Simulation summary

- Mn5Ga2Si in C2/m: r2SCAN meta-GGA average volume per atom 12.9 Å^3/atom
- GaAlTe$_{2}$Se in Cc, monoclinic: HSE06 hybrid DFT average volume per atom 30.4 Å^3/atom
- Ru11IrO48 in C2: r²SCAN+rVV10 average volume per atom 14.4 Å^3/atom
- RhPt$_{2}$ in Immm, orthorhombic: r2SCAN meta-GGA average volume per atom 14.9 Å^3/atom
- TiSe in P63/mmc: DFT-LDA average volume per atom 16.1 Å^3/atom [observed: volume = 17.06 Å³/atom (diffraction)]
- Y$_{3}$Zn$_{2}$Al$_{3}$ in Cmcm, orthorhombic: r2SCAN meta-GGA average volume per atom 21.5 Å^3/atom
- CdGa$_{4}$P$_{4}$S in R3m, rhombohedral: r²SCAN+rVV10 average volume per atom 20.9 Å^3/atom
- MgBe$_{7}$Cd$_{8}$Sn$_{16}$P$_{32}$ in P-4, tetragonal: r²SCANh average volume per atom 22.7 Å^3/atom
- Y$_{2}$Co$_{3}$Ru$_{3}$B$_{4}$ in P6/mmm, hexagonal: r2SCAN meta-GGA average volume per atom 11.9 Å^3/atom
- tetragonal DyCu2Ga2 in I4/mmm: r2SCAN meta-GGA average volume per atom 16.8 Å^3/atom
- Y$_{5}$Rh$_{2}$Bi in I4/mcm, tetragonal: r²SCAN+rVV10 average volume per atom 25.5 Å^3/atom
- Ag$_{18}$Bi$_{5}$WSe$_{18}$ in P3, trigonal: r²SCAN+rVV10 average volume per atom 23.2 Å^3/atom
- NiNb2O6 in C2/c: r²SCAN+U+rVV10 average volume per atom 14.2 Å^3/atom [observed: NiNb2O6 (Pbcn): volume = 11.09 Å³/atom (diffraction)]
- Na$_{5}$Ru$_{19}$P$_{12}$ in P-62m, hexagonal: r2SCAN meta-GGA average volume per atom 14.5 Å^3/atom
- CuSc$_{8}$Al$_{7}$F$_{48}$ in P-1, triclinic: r2SCAN meta-GGA average volume per atom 13.2 Å^3/atom
- Mn$_{3}$FeCo$_{4}$ in P4/mmm, tetragonal: OFR2 average volume per atom 11.2 Å^3/atom
- TiNb$_{7}$ in Im-3m, cubic: r2SCAN meta-GGA average volume per atom 17.9 Å^3/atom
- Sr16Mn7HfMo8O48 in P-1: r²SCAN+U average volume per atom 12.9 Å^3/atom
- hexagonal SrNiO$_{3}$ in P6$_{3}$/mmc, hexagonal: r²SCAN+U+rVV10 average volume per atom 11.7 Å^3/atom
- Ag4Zn3 in I4/mmm: r²SCAN+rVV10 average volume per atom 15.6 Å^3/atom
- Ti$_{4}$NbSiSb$_{2}$ in I4/mcm, tetragonal: r2SCAN meta-GGA average volume per atom 17.5 Å^3/atom
- Y8Ni8RuBi7 in F-43m: r2SCAN meta-GGA average volume per atom 22.1 Å^3/atom
- hexagonal RbMo3Te3 in P63/m: r2SCAN meta-GGA average volume per atom 28.7 Å^3/atom
- YBi$_{3}$O$_{6}$ in Pa-3, cubic: r2SCAN meta-GGA average volume per atom 17.1 Å^3/atom
- Mg$_{2}$Ni$_{3}$P in R-3m, rhombohedral: r²SCAN+rVV10 average volume per atom 12.5 Å^3/atom
- MgZr$_{3}$N in Pmn2$_{1}$, orthorhombic: r2SCAN meta-GGA average volume per atom 18.8 Å^3/atom
- Hf2Co3Ni4 in C2/m: r2SCAN meta-GGA average volume per atom 12.5 Å^3/atom
- Cs$_{2}$NpO$_{4}$ in I4/mmm, tetragonal: r²SCAN+U average volume per atom 20.5 Å^3/atom
- ZnMo$_{2}$O$_{7}$ in P2$_{1}$, monoclinic: r2SCAN meta-GGA average volume per atom 18.1 Å^3/atom
- KPtAs in P6$_{3}$/mmc, hexagonal: r2SCAN meta-GGA average volume per atom 26.0 Å^3/atom
- LuZnFeO4 in P21/m: HSE06 hybrid DFT average volume per atom 12.2 Å^3/atom
- Mo3Se4 in P63/m: r²SCAN+rVV10 average volume per atom 20.4 Å^3/atom [observed: Mo3Se4 (R-3): volume = 21.06 Å³/atom (diffraction)]